Q: What does r2SCAN+rVV10 give for Ho2Sb3Te in P4mm?
A: The formation energy per atom is -0.99 eV per atom.

Task: estimate the r2SCAN+rVV10 result for SiB2O5 in P1.
Answer: magnetic moment per atom 0.00 Bohr magnetons per atom

In the lab, PbI2 (P-3m1) shows a band gap of 2.3 eV.
Task: estimate the HSE06 hybrid DFT result for 6R-PbI2.
Answer: theoretical energy gap 2.91 eV

Task: estimate the r2SCAN meta-GGA result for CoZr4Ge in I422.
Answer: maximum on-site magnetic moment 1.35 Bohr magnetons, Js 0.00 T, spin polarization ratio at the Fermi energy (absolute value) 0.0 % and ferromagnetic stabilization energy relative to the lowest competing magnetic order -58 meV per magnetic atom

Q: What does optB86b-vdW give for MgSeI6 in P312?
A: The formation energy per atom is -0.37 eV per atom.

Q: What does r2SCAN+rVV10, averaged at 300 K give for Ga2AsS2 in P-3m1?
A: The average hole effective mass is 0.71 m_e.

In experiments on MgS (Fm-3m), the density is 2.68 g/cm³ (cubic, 298 K) and the cohesive energy is 4 eV per atom (from formation heats).
Q: What does r2SCAN meta-GGA give for niningerite (MgS)?
A: The calculated density is 2.66 g/cm³, the formation energy ΔEcp relative to the most competing phases is -842 meV atom⁻¹ and the atomization energy per atom is 4.01 eV per atom.

Q: What does r2SCAN meta-GGA give for W4B4C3 in P63/mmc?
A: The mean atomic volume is 9.4 Å³ per atom.

In experiments on HBO2 (P21/c), the volume is 8.88 Å³/atom (diffraction).
Q: What does r2SCAN meta-GGA give for HBO2 in Cc?
A: The mean atomic volume is 6.9 Å³ per atom.

Q: What does r2SCAN meta-GGA give for SnMgO3 in R3c?
A: The mean atomic volume is 11.1 Å³ per atom.

In the lab, K2CsSb (Fm-3m) shows a band gap of 1.0 eV (cubic, AlCu2Mn type, p-type).
Q: What does r2SCAN meta-GGA give for cubic K2CsSb?
A: The smallest direct gap of the r2SCAN band structure underlying the model is 1.75 eV.

Q: What does r2SCAN meta-GGA give for PbMgF6 in R-3?
A: The magnetic moment per atom is 0.00 Bohr magnetons per atom.

Q: What does r2SCAN+rVV10 give for ThPd2H in I4/mmm?
A: The current spin polarization (I_maj − I_min)/(I_maj + I_min) is 0.0 %, the root mean square Fermi velocity is 4.35 10⁵ m/s, the smallest principal plasma frequency is 2.99 eV, the bulk resistivity times mean free path, ρ0λ is 15.0 10⁻¹⁶ Ω m², the best-axis resistivity scaling figure of merit ρ0 × λ is 12.6 10⁻¹⁶ Ω m² and the resistivity times electron mean free path along the axis where the product is largest is 24.2 10⁻¹⁶ Ω m².

Q: What does HSE06 hybrid DFT give for CeKRbTeO6 in F-43m?
A: The theoretical energy gap is 3.30 eV.

Q: What does phonons alone in r2SCAN, at 300 K give for AlCuPtNi in P4/nmm?
A: The electron MFP at 300 K from r²SCAN is 22.6 nm.

Q: What does r2SCAN meta-GGA give for K2BaNb2O7 in I4/mmm?
A: The magnetic moment per atom is 0.00 Bohr magnetons per atom.

Q: What does HSE06 hybrid DFT give for NaAgO2 in Cmcm?
A: The theoretical energy gap is 2.14 eV.

Task: estimate the r2SCAN with independent particles and HSE06's gap, at long wavelengths result for Rb2Br3ClF2 in I4mm (gap: HSE06, wavelength: 589, thickness: 500).
Answer: index of refraction n(λ → ∞) at the independent-particle level 1.76 and long-wavelength birefringence in the independent-particle approximation 0.675

Task: estimate the phonons alone in r2SCAN, at 300 K result for MgLiSi in F-43m.
Answer: electron MFP at 300 K from r²SCAN 6.9 nm

Task: estimate the r2SCAN meta-GGA result for KIn4 in I4/mmm.
Answer: calculated density 5.52 g/cm³, formation energy ΔEcp relative to the most competing phases -43 meV atom⁻¹, atomization energy per atom 2.34 eV per atom and electronic DOS g(EF) 0.25 per eV per atom

Task: estimate the DFT-LDA result for WTaB2 in Amm2.
Answer: magnetic moment per atom 0.00 Bohr magnetons per atom

Task: estimate the isotropic Eliashberg theory in r2SCAN result for Be2CuCo in P4/mmm.
Answer: isotropic Eliashberg Tc (r2SCAN) 0.0 K

When LiMgVO4 (Cmcm) is measured, the band gap is 3.43 eV (powder, UV-Vis diffuse reflectance).
Q: What does r2SCAN meta-GGA give for LiMgVO4 in Imma (no spin)?
A: The theoretical minimum direct band gap is 3.68 eV.

Q: What does r2SCAN meta-GGA give for TiTc5 in P-62m?
A: The magnetic moment per atom is 0.00 Bohr magnetons per atom.

In experiments on NaAsS2 (P21/c), the band gap is 2.23 eV.
Task: estimate the DD-r2SCANH with spin-orbit coupling result for NaAsS2 in P21/c.
Answer: theoretical energy gap 2.48 eV

Q: What does PBEsol with the coupling to phonons give for In5IrCa in P4/mmm?
A: The electronic specific heat coefficient γ is 7.51 mJ/(mol K²).

Q: What does r2SCAN meta-GGA give for PdAs2 in Pa-3?
A: The mean interband contribution to Im ε between 800 and 2500 nm is 29.3, the mean absorption cross section per unit volume of a small sphere in water at wavelengths from 700 to 1350 nm is 2.9 μm² per μm³ and the mean absorption cross section per unit volume of a small sphere in water at wavelengths from 400 to 700 nm is 8.6 μm² per μm³.

Q: What does a switching path give for PbGe2S3 in Cmc21?
A: The intrinsic coercive field is 6.7 MV/cm.

Q: What does r2SCAN meta-GGA give for Hf3Ru2Pd in P-3m1?
A: The formation energy per atom is -0.73 eV per atom.

Q: What does r2SCAN meta-GGA give for LiZnAs in P63mc (gap: HSE06, wavelength: 1550, thickness: 500)?
A: The theoretical Kane parameter Ep for the transition across the lowest direct bandgap is 6.32 eV.

Q: What does r2SCAN meta-GGA give for SrCd(SeCN)4 in P-1?
A: The mean atomic volume is 22.4 Å³ per atom.

Q: What does r2SCAN meta-GGA give for LiSbO3 in Pnna?
A: The high-frequency dielectric constant ε∞ is 3.55, the frequency of the softest optical mode at the Brillouin-zone center is 84 cm-1, the maximum zone-center phonon frequency with LO-TO splitting is 792 cm-1, the ω_min of the polar optical modes is 98 cm-1 and the zero-frequency birefringence is 0.17.